First-principles data

Compound & Space group & Theory & Calculated band gap [eV] & expt. \\
\hline
gamma-lithium iron dioxide & #141 & HSE06 & 3.43 & - \\
PaO₂Br & #63 & r²SCAN+rVV10 & 2.61 & - \\
Mg₃P₂Te & #182 & r²SCANh & 1.32 & - \\
NbLi₂KO₄ & #121 & r²SCANh & 6.40 & - \\
InCu₂NaI₆ & #12 & HSE06 & 0.59 & - \\
europium(II) orthosilicate & #164 & r²SCAN & 0.00 & Eu2SiO4 (P21/c): band gap = 2.5 eV (295 K, optical absorption edge) \\
PtMg₂ & #164 & PBE & 0.00 & - \\
FeCsO₂ & #29 & HSE06 & 4.84 & - \\
Co₄MnY & #186 & r²SCAN & 0.00 & - \\
Lu2Cu2In & P4/mbm & r²SCAN & 0.00 & - \\
Zn₂NiCoLa₂ & #26 & PBE & 0.00 & - \\
InCd₃KO₅ & #160 & r²SCAN & 0.00 & - \\
β-cadmium metaphosphate & - & evGW0 & 7.56 & - \\
PdSiS₃ & #12 & HSE06 & 2.31 & - \\
FeGd₂I₂ & #164 & HSE06 & 0.00 & - \\
InMg₂LiS₄ & #31 & r²SCAN+rVV10 & 3.29 & - \\
Y2NH3 & P-3m1 & r²SCANh & 0.50 & - \\
Rb2AgInCl6 double perovskite & Fm-3m & HSE06 & 2.33 & - \\
MgNaRbO₂ & #15 & HSE06 & 4.26 & - \\
Zr2Cd4O & P-3m1 & HSE06 & 0.00 & - \\
BeLiSb & #186 & an optimally tuned hybrid with spin-orbit coupling & 1.11 & - \\
CuNi₄Zr & #216 & r²SCAN & 0.00 & - \\
CuPS & #62 & HSE06 & 0.54 & - \\
CrBe₃O₅H & #164 & r²SCAN+rVV10 & 2.30 & - \\